Highest zone-center phonon (calculated without LO-TO splitting): theory against experiment

### zircon-type EuVO4
| source | value | notes |
|---|---|---|
| DFT (r2SCAN) | 894 cm⁻¹ | calculated |
| expt. | 871 cm⁻¹ | Raman |

### trirutile Fe2TeO6
| source | value | notes |
|---|---|---|
| r²SCAN+U | 762 cm⁻¹ | calculated |
| expt. | 785 cm⁻¹ | inverse trirutile, ceramic, Raman spectroscopy |

### BiTeI (P3m1)
| source | value | notes |
|---|---|---|
| hybrid DFT (HSE06) | 153 cm⁻¹ | calculated |
| DFT-LDA | 152 cm⁻¹ | calculated |
| DFT (PBE) | 145 cm⁻¹ | calculated |
| expt. | 150 cm⁻¹ | trigonal layered ambient-pressure phase, single crystal, polarised Raman spectroscopy |

### r-BS (R-3m)
| source | value | notes |
|---|---|---|
| r²SCAN+rVV10 | 1046 cm⁻¹ | calculated |
| r²SCAN+D3(BJ) | 1050 cm⁻¹ | calculated |
| rev-vdW-DF2 | 1031 cm⁻¹ | calculated |
| expt. | 1041 cm⁻¹ | rhombohedral layered r-BS, powder, Raman scattering |
| expt. | 1047 cm⁻¹ | rhombohedral, gamma-GaS type, powder, 300 K, Raman spectroscopy |

### zircon-type ZrSiO4
| source | value | notes |
|---|---|---|
| PBE0 | 1018 cm⁻¹ | calculated |
| DFT (PBE) | 971.1 cm⁻¹ | calculated |
| hybrid DFT (HSE06) | 1018 cm⁻¹ | calculated |
| expt. | 1008 cm⁻¹ | zircon, tetragonal, Raman spectroscopy |

### rhombohedral CsGeCl3 (R3m)
| source | value | notes |
|---|---|---|
| DFT (r2SCAN) | 242 cm⁻¹ | calculated |
| DFT (PBEsol) | 168.1 cm⁻¹ | calculated |
| DFT (PBE) | 226.2 cm⁻¹ | calculated |
| expt. | 237 cm⁻¹ | powder, unpolarised Raman |

### AgAlO2 (R-3m)
| source | value | notes |
|---|---|---|
| DFT (PBEsol) | 603.2 cm⁻¹ | calculated |
| DFT-LDA | 622.3 cm⁻¹ | calculated |
| MACE-MPA-0 (machine-learned potential) | 591.7 cm⁻¹ | calculated |
| expt. | 711 cm⁻¹ | 3-layer polytype, powder, Raman |

### MoTe2 (P63/mmc)
| source | value | notes |
|---|---|---|
| HSE06+D3 | 314 cm⁻¹ | calculated |
| expt. | 290 cm⁻¹ | micro-Raman |